DFT results

When ordered Zn1.5Cd0.5GaNO2 [P1, No. 1] (+1.5% uniaxial strain along [100]) is calculated with PET-MAD-S 1.6 (machine-learned potential), the strain-induced change in total energy is 1.698 meV atom⁻¹ and the tension-positive uniaxial stress is 3.007 GPa. When WNi2Si3 [R3m, No. 160] is calculated with RPA@r²SCAN, the heat of formation is -0.06 eV per atom. When CI3F [Pnma] is calculated with r²SCAN+rVV10, the volume per atom is 31.1 Å3/atom. When HfZr2Ag [P4/mmm] (+2% biaxial strain in the (110) plane) is calculated with OFR2, the volume per atom is 21.2 Å3/atom. When Ti2Al7 [Fmmm, No. 69] is calculated with WC, the DOS near EF (about ±0.2 eV) is 0.515 states/eV per atom. We ran PET-OMat-S (machine-learned potential) on Fe7Cr6 [R-3m, No. 166] and found that its heat of formation is 0.12 eV per atom. Experiment gives FeCo2Ga (Fm-3m) a saturation moment per atom of 1.26 μB. When Heusler FeCo2Ga is calculated with DFT-LDA, the total magnetic moment per atom is 1.23 Bohr magnetons per atom. When Hf4C2AsSe [P-6m2, No. 187] is calculated with r2SCAN meta-GGA, the heat of formation is -1.26 eV per atom. When ordered Cd0.8Mg0.2Se [I-4, No. 82] is calculated with SCAN+rVV10, the theoretical band gap is 1.31 eV. When C3H7NO2Se [P212121] is calculated with MACE-MPA-0+D3(BJ) (machine-learned potential), the heat of formation is -0.55 eV per atom. We ran PET-OMat-S (machine-learned potential) on Eu2YAl6Ge6 [P-31m, No. 162] and found that its incompressibility is 64 GPa. We ran r2SCAN meta-GGA on ScTi5N6 [C2/m, No. 12] (at 2 GPa) and found that its longest N bond length in the first coordination shell is 2.173 Å and its relative volume change is -0.708 %. We ran r2SCAN meta-GGA on CrAu3 [Pm-3m, No. 221] (-1% biaxial strain in the (001) plane) and found that its volume per atom is 17.0 Å3/atom. We ran DFT (PBEsol) on CoAg3 [Pm-3m] and found that its largest local magnetic moment (spin contribution) is 1.626 μB, its νH is 0.366, its polycrystalline longitudinal sound velocity is 4.179 km s⁻¹, its transverse wave speed cT in a polycrystalline solid is 1.920 km s⁻¹ and its Debye temperature from elastic wave velocities is 259.6 K. We ran WC on MgCuAlTe3 [Cm] and found that its electron effective mass is 0.14 m₀. We ran PET-MAD-S 1.6 (machine-learned potential) on IrPTe [P21/c] and found that its volume per atom is 19.4 Å3/atom.